First-principles data

Task: estimate the DFT (PBEsol) result for K3TaNb2O9 in Cm (+3% biaxial strain in the (001) plane) (remark: doubtful).
Answer: directional harmonic mean hole mass ⟨1/m_h*⟩⁻¹ 1.641 mₑ

Task: estimate the DFT (PBE) result for hexagonal Ti₂TaC₂Si in P6₃mc ((0001)-plane biaxial strain: +2.25%).
Answer: ε_⊥ (normal to the (0001) plane) -1.885 %

Task: estimate the revPBE result for 4H-SiC in P6₃mc ((0001)-plane biaxial strain: -1.6%).
Answer: ΔE vs. the undeformed cell 10.83 meV per atom and ⟨σ_∥⟩ (tension positive) -9.705 GPa

Q: What does DFT-LDA give for monoclinic ZrTi₂GeO₈ in Cm (+4.5% [100]/[010] shear strain)?
A: The mean nearest-neighbour (NN) spacing is 1.901 Å, the minimum first-shell distance around O is 1.837 Å and the longest O bond length in the first coordination shell is 2.135 Å.

Task: estimate the DFT (PBE) result for tetragonal SnZnO₂ in P4/mmm (remark: without LO-TO splitting).
Answer: top zone-centre optical mode 159 cm^-1

Q: What does DFT (PBE) give for TiWN2 in R-3m (on the lattice of TiNbN2)?
A: The calculated energy band gap is 0.00 eV.

Task: estimate the DFT (PBE) result for tetragonal PbZn₂PSb in P4mm (at p = 4 GPa).
Answer: calculated energy band gap 0.00 eV

Task: estimate the PET-OMAD-S (machine-learned potential) result for trigonal TaNbC in P3m1 (+2% [11̄00] uniaxial strain).
Answer: average volume per atom 13.8 Å3/atom

Task: estimate the DFT (PBEsol) result for tetragonal ordered Cd₀.₂Zn₀.₈Se in I4̄m2.
Answer: directional harmonic mean hole mass ⟨1/m_h*⟩⁻¹ 0.199 mₑ

Q: What does r2SCAN meta-GGA give for Ti2CoAl3 in Pmm2?
A: The total magnetic moment per atom is 0.21 μ_B/atom.

Q: What does DFT (PBEsol) give for SrLaGaO4 in I4mm (+1% uniaxial strain along [110]) (remark: without LO-TO splitting)?
A: The top zone-centre optical mode is 640 cm^-1.
Measurements on unstrained SrLaGaO4 (alloy, I4/mmm) find a highest zone-centre phonon of 663.2 cm⁻¹ (300 K, infrared reflectance fit).

Task: estimate the DFT (PBE) result for Pd2Au3In2Si3 in P2/m (remark: doubtful: it includes the strain energy of another functional's geometry).
Answer: formation energy -0.12 eV atom⁻¹

Task: estimate the rev-vdW-DF2 result for cubic WCu in Pm3̄m (remark: without LO-TO splitting).
Answer: top zone-centre optical mode 201 cm^-1

Q: What does DFT (PBE) give for hexagonal Hg in P6/mmm (+0.8% [0001] uniaxial strain) (remark: doubtful)?
A: The electronic density of states near the Fermi level (within about 0.2 eV) is 0.148 states/eV per atom.

Task: estimate the PET-MAD-S 1.6 (machine-learned potential) result for Ti3AlGe in Pm-3m (remark: without LO-TO splitting).
Answer: top zone-centre optical mode 492 cm^-1

Task: estimate the DFT-LDA result for SnSi7 in P-43m (remark: doubtful: the gap is so narrow that the bands may be crossed or inverted).
Answer: calculated energy band gap 0.12 eV

Task: estimate the r²SCANh result for tetragonal SrZrO₂Se in P4/mmm (in the SrZrO₂S lattice).
Answer: calculated energy band gap 3.09 eV

Q: What does LDA (VWN) give for monoclinic TiSnTe₄ in P2/m (+2% [010] uniaxial strain)?
A: The electronic density of states near the Fermi level (within about 0.2 eV) is 0.584 states/eV per atom.

Task: estimate the r2SCAN meta-GGA result for trigonal Al₃N₂P in P3m1 (remark: doubtful: the result may have an error that comes from the set-up or the analysis).
Answer: Al-site bond distance averaged over the first neighbor shell 2.021 Å

Task: estimate the PBEsol+D3(BJ) result for monoclinic LaAgSeTe in P2₁/c (remark: without LO-TO splitting).
Answer: top zone-centre optical mode 194 cm^-1

Q: What does PBE+D3(BJ) give for YPbPI2 in P-6m2?
A: The softest optical mode frequency at q = 0 (negative if unstable) is -95.27 cm^-1.

Q: What does TPSS give for monoclinic ordered Sn₀.₅Si₀.₅O₂ in Pc ((001) biaxial strain, ε_∥ = +2%, ε_⊥ = 0)?
A: The conduction-band effective mass is 0.62 mₑ.

Task: estimate the r2SCAN meta-GGA result for monoclinic ordered Sn₀.₂Ge₀.₈Se₀.₂Te₀.₈ in Cm ((010)-plane biaxial strain: -2%) (remark: doubtful: the k-points may have missed a band edge, or a crossing of bands).
Answer: directional harmonic mean hole mass ⟨1/m_h*⟩⁻¹ 0.104 mₑ

Q: What does CHGNet 0.3.0 (machine-learned potential) give for BaSr3Si4N8 in Cm (-1.5% biaxial strain in the (001) plane)?
A: The average volume per atom is 14.1 Å3/atom.